DFT results

1. Y3Cu2Al in P4/mmm: rev-vdW-DF2 near-Fermi-level density of states (DOS, window half-width ≈ 0.2 eV) 0.623 states/eV per atom
2. HfZrSe2Te2 in Cm, -1.5% biaxial strain in the (100) plane: optB86b-vdW near-Fermi-level density of states (DOS, window half-width ≈ 0.2 eV) 0.221 states/eV per atom
3. FeGa2Si in P63/mmc, -3.6% equibiaxial strain in (0001), other strain components zero: r2SCAN+rVV10+SOC near-Fermi-level density of states (DOS, window half-width ≈ 0.2 eV) 0.340 states/eV per atom, energy difference ΔE with respect to the unstrained lattice 51.86 meV atom⁻¹, average of the two in-plane principal stresses (tension taken as positive) -19.11 GPa
4. MoAl in Fd-3m: LDA near-Fermi-level density of states (DOS, window half-width ≈ 0.2 eV) 0.290 states/eV per atom
5. Al4N2PSb in Pm, [001] axis strained by +1.5%, remaining dimensions unchanged: HSE12 near-Fermi-level density of states (DOS, window half-width ≈ 0.2 eV) 0.092 states/eV per atom
6. tantalum metal in Im-3m, -1% isotropic strain within the (111) plane: MS-B86bl near-Fermi-level density of states (DOS, window half-width ≈ 0.2 eV) 1.323 states/eV per atom, average v_F 6.107 10⁵ m/s, intraband plasma frequency ω_p (isotropic average) 9.213 eV, Drude plasma frequency for light polarized in the basal plane 9.215 eV, intraband plasma frequency ω_p (E ∥ c) 9.209 eV, orientationally averaged ρλ figure of merit 4.099 10⁻¹⁶ Ω m²; vs lab value: unstrained Ta (Im-3m): plasma energy 6.2 eV, plasma energy 7.2 eV (295 K, Drude fit)
7. In3AlSe6 in R3, +1.5% equibiaxial strain in (0001), other strain components zero: rev-vdW-DF2 near-Fermi-level density of states (DOS, window half-width ≈ 0.2 eV) 0.144 states/eV per atom
8. NbWC in P4/nmm: mBEEF near-Fermi-level density of states (DOS, window half-width ≈ 0.2 eV) 0.477 states/eV per atom
9. ZrTiPbN2 in Cmcm, in the ZrTiPbO2 lattice: PBEsol+SOC near-Fermi-level density of states (DOS, window half-width ≈ 0.2 eV) 0.389 states/eV per atom
10. WMo2Cr in P4/mmm: PBEsol+SOC near-Fermi-level density of states (DOS, window half-width ≈ 0.2 eV) 0.621 states/eV per atom, average v_F 4.155 10⁵ m/s
11. L12 TiIr3: HSE06 near-Fermi-level density of states (DOS, window half-width ≈ 0.2 eV) 0.427 states/eV per atom, average v_F 6.576 10⁵ m/s
12. KRhF6 in R-3: r²SCAN near-Fermi-level density of states (DOS, window half-width ≈ 0.2 eV) 0.714 states/eV per atom, near-E_F spin polarization -100 %, largest single-site spin moment (m_max) 1.107 μ_B
13. LaAl2Si2 in P-3m1, +2% isotropic strain within the (0001) plane: r2SCAN+rVV10 near-Fermi-level density of states (DOS, window half-width ≈ 0.2 eV) 0.355 states/eV per atom, energy difference ΔE with respect to the unstrained lattice 6.598 meV atom⁻¹, average of the two in-plane principal stresses (tension taken as positive) 2.383 GPa
14. MgAu3B in Amm2, in the MgRh3B lattice: HSE06 near-Fermi-level density of states (DOS, window half-width ≈ 0.2 eV) 0.374 states/eV per atom
15. NiPS in P3m1: rVV10 near-Fermi-level density of states (DOS, window half-width ≈ 0.2 eV) 0.402 states/eV per atom, average v_F 5.805 10⁵ m/s
16. TaMn4Ru in F-43m: BEEF-vdW near-Fermi-level density of states (DOS, window half-width ≈ 0.2 eV) 1.044 states/eV per atom, VRH shear modulus G 124.2 GPa, Young's modulus (Voigt–Reuss–Hill average) 322.9 GPa, second-order elastic constant C11 418.1 GPa, second-order elastic constant C12 194.0 GPa, second-order elastic constant C44 133.1 GPa
17. barium disilicide in P6/mmm: PBEsol+SOC near-Fermi-level density of states (DOS, window half-width ≈ 0.2 eV) 0.601 states/eV per atom, average v_F 5.594 10⁵ m/s
18. Pt3Al in Pm-3m, -2.25% uniaxial strain along [111]: r²SCAN near-Fermi-level density of states (DOS, window half-width ≈ 0.2 eV) 0.634 states/eV per atom, average v_F 4.059 10⁵ m/s, energy difference ΔE with respect to the unstrained lattice 7.601 meV atom⁻¹, applied uniaxial stress (σ > 0 for tension) -7.425 GPa
19. CuGeSiP3 in Cm: r²SCAN near-Fermi-level density of states (DOS, window half-width ≈ 0.2 eV) 0.049 states/eV per atom
20. Ru2Pt3Ag in P4/mmm, in the Ru2Ni3Ag lattice: MS2 near-Fermi-level density of states (DOS, window half-width ≈ 0.2 eV) 0.971 states/eV per atom
21. B1 beryllium telluride: HSE12 near-Fermi-level density of states (DOS, window half-width ≈ 0.2 eV) 0.184 states/eV per atom, average v_F 7.060 10⁵ m/s
22. Cr3N2 in R-3m, in the Mo3N2 lattice: r²SCAN near-Fermi-level density of states (DOS, window half-width ≈ 0.2 eV) 1.021 states/eV per atom
23. Au2SnSb in R-3m: r2SCAN+rVV10 near-Fermi-level density of states (DOS, window half-width ≈ 0.2 eV) 0.439 states/eV per atom, average v_F 10.49 10⁵ m/s
24. Mg4GaSn in P4/mmm: PBEsol near-Fermi-level density of states (DOS, window half-width ≈ 0.2 eV) 0.356 states/eV per atom, VRH shear modulus G 27.35 GPa, Young's modulus (Voigt–Reuss–Hill average) 67.80 GPa, second-order elastic constant C11 79.83 GPa, second-order elastic constant C12 20.48 GPa, second-order elastic constant C13 28.30 GPa
25. Ta2WNb2C5 in P3m1: optB88-vdW near-Fermi-level density of states (DOS, window half-width ≈ 0.2 eV) 0.668 states/eV per atom
26. A15 V3Ga in Pm-3n: revTPSS near-Fermi-level density of states (DOS, window half-width ≈ 0.2 eV) 1.786 states/eV per atom
27. Nb6Cr in C2/m: HSE06 near-Fermi-level density of states (DOS, window half-width ≈ 0.2 eV) 0.907 states/eV per atom
28. Sc2AsTe in P63/mmc: TM near-Fermi-level density of states (DOS, window half-width ≈ 0.2 eV) 0.511 states/eV per atom
29. Y4PdZn in P4/mmm: OFR2 near-Fermi-level density of states (DOS, window half-width ≈ 0.2 eV) 1.127 states/eV per atom
30. Ca2CuAuO4 in P4/mmm: LAK near-Fermi-level density of states (DOS, window half-width ≈ 0.2 eV) 0.538 states/eV per atom
31. Ga3AlAsBi3 in Pmm2: r²SCAN near-Fermi-level density of states (DOS, window half-width ≈ 0.2 eV) 0.025 states/eV per atom
32. AgPt3 in Pmmm: r2SCAN+rVV10 near-Fermi-level density of states (DOS, window half-width ≈ 0.2 eV) 1.188 states/eV per atom, average v_F 3.147 10⁵ m/s